* MgMn2Au3 in P4/mmm: PBEsol+SOC (remark: not the ground state) magnetization M 1.38 Bohr magnetons per atom
* Sr2CAs2ClBr in Cm, -1.5% uniaxial strain along [010], other dimensions held: DFT-LDA calculated lowest direct band-gap energy E_dir 1.377 eV
* ZnPt3CaSr in R3m, no. 160: hybrid DFT (HSE06) atomic volume 19.3 Å³/atom
* PdTi2Sb3 in P-4m2, no. 115: DFT (r2SCAN) lowest optical phonon frequency at Γ (imaginary shown as negative) 60.70 cm-1
* VY2SbO8 in I-4m2, no. 119, with the lattice vectors of Y2VAsO8: DD-RSH-CAM calculated energy gap 7.00 eV
* Lu2Ba3O7 in I4/mmm, no. 139, under 6 GPa: SG4 atomic volume 15.6 Å³/atom
* CuRhHfSi2 in I-4m2, no. 119: PET-OMat-S (machine-learned potential) incompressibility 170 GPa
* Ag5Al in P4/mmm, -0.75% uniaxial strain along [100]: DFT (PBEsol) atomic volume 16.4 Å³/atom
* SnGe in F-43m, +4.5% biaxial strain in the (001) plane: DFT (PBEsol) calculated energy gap 0.00 eV
* CuInSe2 in I-42m: WC atomic volume 25.2 Å³/atom [expt.: CuInSe2 (I-42d): volume = 24.30 Å³/atom (293 K, diffraction)]
* TiZn6O8 in Fm-3m, no. 225, -0.75% [111] uniaxial strain: rigid-ion Morse (force field) total energy per atom referenced to zero strain 0.459 meV atom⁻¹, σ_uniaxial (tensile > 0) -1.977 GPa
* GaNiSc2 in P4/mmm, no. 123: PBEsol+SOC density of electronic states g(E) within roughly 0.2 eV on either side of the Fermi level 0.639 states/eV per atom
* ScIrCo4 in F-43m: hybrid DFT (HSE06) calculated energy gap 0.00 eV
* Pt3In4 in Cmmm: TPSS density of electronic states g(E) within roughly 0.2 eV on either side of the Fermi level 0.263 states/eV per atom
* Nb2Pd3O8 in P-1, no. 2: HSE12s electron effective mass m* 1.90 mₑ
* GaZn2CuTe4 in I-42m, no. 121, (100) plane strained biaxially by +1.6%: hybrid DFT (HSE06) lattice parameter c 12.35 Å, density ρ 5.592 g/cm^3, average nearest-neighbor distance 2.636 Å, shortest Ga–X distance (X in the first shell) 2.654 Å, maximum first-shell Ga–neighbour separation r_max 2.654 Å, (100) out-of-plane strain -1.724 %